{"compound": "lithium antimonate", "space_group": "R3c, #161", "method": "r²SCAN", "volume [Å³/atom]": 10.2, "observed": "LiSbO3 (Pnna): volume 10.78 Å³/atom (diffraction)"}